Simulation summary

[PBEsol] tetragonal intermetallic Fe5Ga (space group P4/mmm), at the lattice parameters of Fe5Si (remark: doubtful: it relaxed to a cell whose proportions differ from the given one's by over 8%): bulk modulus = 219 GPa
[r2SCAN] orthorhombic Cs2TlBr3 (cesium thallium bromide) (space group Immm): bulk modulus = 14 GPa
[EAM (force field)] FeCo2Pt5 (space group Imma): bulk modulus = 255 GPa
[PET-MAD-S 1.6+D3(BJ) (machine-learned potential)] In3AlP2Sb2 (space group Cm): bulk modulus = 57 GPa
[PBEsol] CdZrO3 (space group Pnma), on the lattice of CaZrO3: bulk modulus = 165 GPa
[HSE06] rhombohedral intermetallic Mg2Ir3Ga (space group R-3m), at the lattice parameters of Mg2Co3Ga: bulk modulus = 235 GPa
[PBEsol] trigonal intermetallic Nb4W3Mo2 (space group P-3m1): bulk modulus = 249 GPa
[PET-OMat-S (machine-learned potential)] orthorhombic intermetallic Rh2Ni3 (space group Immm): bulk modulus = 196 GPa
[EAM (force field)] MoNi7 (space group P-6m2): bulk modulus = 151 GPa
[PBEsol] monoclinic Pb2MnWO6 (lead manganese tungsten oxide) (space group P21/c) (remark: not the ground state): bulk modulus = 135 GPa
[r2SCAN+rVV10] trigonal Sn3SeTe2 (space group P-3m1), at the lattice parameters of Ge3SeTe2 (remark: doubtful: differences from other cells or methods may come from unequal k-meshes, smearings or other settings): bulk modulus = 90 GPa
[PBEsol] orthorhombic GeSiO4 (space group Cmmm): bulk modulus = 262 GPa
[SevenNet-l3i5 (machine-learned potential)] monoclinic WRe3P6Sb2 (space group Cm) (remark: doubtful: it relaxed to a cell whose proportions differ from the given one's by over 8%): bulk modulus = 146 GPa
[MEAM (force field)] tetragonal intermetallic Mn2FeNi3 (space group P4/mmm): bulk modulus = 166 GPa
[PBEsol] hexagonal Ti4AlGeC2 (space group P-6m2): bulk modulus = 156 GPa
[HSE06] hexagonal Pd2Ge3 (palladium germanide) (space group P63/mmc): bulk modulus = 117 GPa
[MACE-MPA-0 (machine-learned potential)] Ag9Zn2 (space group C2/m): bulk modulus = 80 GPa
[PBEsol] rock-salt LaS: bulk modulus = 90 GPa; vs lab value: bulk modulus 89 GPa (powder, synchrotron X-ray diffraction in a diamond anvil cell)
[HSE06] rhombohedral HgZn6Se7 (mercury zinc selenide) (space group R3m): bulk modulus = 60 GPa
[HSE06] rhombohedral Pb4CdS2Se3 (space group R-3m), at the lattice parameters of Pb4MgS2Se3: bulk modulus = 61 GPa
[PBEsol] Ru2FeAl (space group Fm-3m) (remark: not the ground state): bulk modulus = 239 GPa
[PBEsol] B2 PdAl: bulk modulus = 171 GPa
[PET-OMAD-S (machine-learned potential)] Ba3Al2In4 (space group C2/m): bulk modulus = 32 GPa
[PET-OMat-S (machine-learned potential)] hexagonal intermetallic AlWMo2Co12 (space group P-6m2): bulk modulus = 210 GPa